Calculated properties

compound	symmetry	system	functional	result	observed
Ni2Pd6H	Fm-3m	-	r2SCAN	largest atomic moment 1.23 μB; magnetisation 0.39 T; size of the spin polarisation at Fermi level 58 %; lead of parallel spins over the best other order 32 meV per magnetic atom	-
Y2FeNi	I41md	-	r2SCAN	largest atomic moment 2.67 μB; magnetisation 0.00 T; size of the spin polarisation at Fermi level 0.00 %; lead of parallel spins over the best other order -83 meV per magnetic atom	-
orthorhombic TiCrSi$_{2}$	Pmn2$_{1}$, No. 31	-	r2SCAN	net magnetic moment 0.50 μB/atom	-
tetragonal Pd$_{8}$Pb	I4/mmm, No. 139	-	r2SCAN	volume 15.7 Å³/atom	-
orthorhombic lead titanate	Pbcm, No. 57	-	r2SCAN	volume 17.0 Å³/atom	PbTiO3 (P4mm): volume = 12.67 Å³/atom (158 K, diffraction)
Mo3Fe2SiC	Fd-3m	-	r2SCAN	volume 12.3 Å³/atom	-
Y2PtAs2	P63/mmc	-	r2SCAN	bulk modulus 103 GPa	-
Ni3PdSb3	R-3m	-	r2SCAN+rVV10	volume 16.9 Å³/atom	-
CsEuMgF6	Imma	-	r2SCAN+rVV10	volume 16.1 Å³/atom	-
triclinic LiBa$_{3}$RuNb$_{4}$O$_{15}$	P-1, No. 2	-	r2SCAN	bulk modulus 111 GPa	-
V2Mn2C3	R-3m	-	r2SCAN	largest atomic moment 1.74 μB; magnetisation 0.00 T; size of the spin polarisation at Fermi level 0.00 %; lead of parallel spins over the best other order -38.8 meV per magnetic atom	-
ZrWN2	P21/m	(111) surface	r2SCAN	surface energy 1.36 J/m2	-